Calculated properties

Formula, Symmetry, Case, Method, Result, expt.
OsAc2NaO6, P2_1/c, -, DFT (r2SCAN), Vzz(Os) 2.09 ×10²¹ V/m²; osmium electric field gradient (EFG) asymmetry parameter 0.68; Os quadrupolar coupling constant CQ (absolute value) 43.5 MHz; highest Os NQR frequency 23.4 MHz, -
Y3Pt2Al3, Pnma, -, DFT (r2SCAN), Vzz(Pt) 15.4 ×10²¹ V/m²; platinum electric field gradient (EFG) asymmetry parameter 0.23, -
SnRuVTi, F-43m, -, DFT (r2SCAN), spin polarization P at the Fermi energy -81 %, -
OsLi6O6, R-3, -, DFT (r2SCAN), lithium electric field gradient (EFG) asymmetry parameter 0.33; Vzz(Os) -18.9 ×10²¹ V/m²; osmium electric field gradient (EFG) asymmetry parameter 0.12, -
CrHgF6, P-1, -, r2SCAN+U shifted to the HSE06 gap, zero-frequency electronic refractive index 1.72; ε∞ 2.95; n(589 nm) 1.76; static electronic birefringence 0.128; optical anisotropy Δn (589 nm) 0.159; νd 18, -
GaInCu2Te2Se2, C2, -, r2SCAN+rVV10, Cu a-axis RMS displacement at 298 K 0.139 Å; rms displacement of Cu along the b axis at 298 K 0.129 Å; Cu c-axis RMS displacement at 298 K 0.133 Å; In a-axis RMS displacement at 298 K 0.112 Å; rms displacement of In along the b axis at 298 K 0.113 Å; In c-axis RMS displacement at 298 K 0.115 Å, -
Sc2FePd, P4/mmm, -, r2SCAN + SOC, local orbital moment on Fe for spin quantisation along the a axis 0.057 μ_B, -
PtBa2Ge3, Fmmm, -, DFT (r2SCAN), Vzz(Pt) 31.7 ×10²¹ V/m²; platinum electric field gradient (EFG) asymmetry parameter 0.02, -
Th2Cu3K3S7, Cmcm, at the r²SCAN equilibrium geometry, "G0W0 from r2SCAN, plus r2SCAN's shift by spin-orbit coupling", calculated min. direct gap 2.66 eV, "optical gap 2.49 eV (at an unstated temperature, by optical spectroscopy)"
Pt3IrY2Ge4, P-4m2, 193Ir Mössbauer effect, DFT (r2SCAN), Ir quadrupole splitting -1.92 mm/s; Vzz(Ir) -12.4 ×10²¹ V/m²; iridium electric field gradient (EFG) asymmetry parameter 0.00, -
CuLaOS, P4/nmm, at the r²SCAN equilibrium geometry, G0W0 from r2SCAN, calculated electronic band gap 3.09 eV, band gap 3.1 eV (298 K)
SnI4O12, P-1, "Sn-site Sb (Sb_Sn), at the chemical potentials of the host's decomposition phases", r2SCAN+rVV10 with HSE06 band edges, ΔHf (EF = E_VBM + Eg/2) 0.50 eV, -